Computed values

silicon disulfide [I-42d, #122] by r²SCAN => theoretical density 1.15 g/cm3, energy above the convex hull of competing phases 20 meV per atom, cohesion energy 4.27 eV atom⁻¹ [measured: SiS2 (Ibam): cohesive energy = 4.21 eV per atom (heats of formation); SiS2 (orthorhombic, Ibam): density = 2.04 g/cm³]
intermetallic TiRu₂OsAl₂ [P-3m1, #164] by r²SCAN => formation energy per atom -0.73 eV atom⁻¹
nickel manganese oxide (Ni₂₇MnO₂₈) [C2/m, #12] by r2SCAN+U => shear modulus 106 GPa, elastic modulus (E) 272 GPa
lutetium hafnium tin sulfide (Lu₂HfSnS₆) [R3, #146] by r2SCAN+rVV10 => mean atomic volume 23.5 Å^3/atom
rubidium bismuth sulfide (RbBiS₂) [R-3m, #166] by r2SCAN+rVV10 => compression modulus 44 GPa
(10-12)-oriented intermetallic Y₇Ga₁₆Pb surface [P6/mmm, #191] by r²SCAN => surface formation energy 1.19 J/m2
potassium yttrium iridium oxide (K₃YIr₆O₁₉) [R3, #146] by r²SCAN => mean atomic volume 13.9 Å^3/atom
cesium platinum germanide (Cs₂Pt₃Ge₄) [I4/mmm, #139] by r2SCAN+rVV10 => net magnetic moment μ 0.00 μB per atom
hafnium mercury carbide (Hf₆Hg₄C₅) [C2/m, #12], (001) face by r²SCAN => surface formation energy 0.53 J/m2
(001)-oriented YGeTe surface [P4/nmm, #129] by optB86b-vdW => surface formation energy 0.49 J/m2
magnesium zinc beryllium telluride (MgZn₂BeTe₄) [Pc, #7] by r²SCAN => calculated E_gap 2.41 eV
aluminum fluoride [P2₁/m, #11] by r²SCAN => compression modulus 42 GPa [measured: AlF3 (R-3c): bulk modulus = 53.06 GPa (powder, 295 K, diamond-anvil X-ray diffraction)]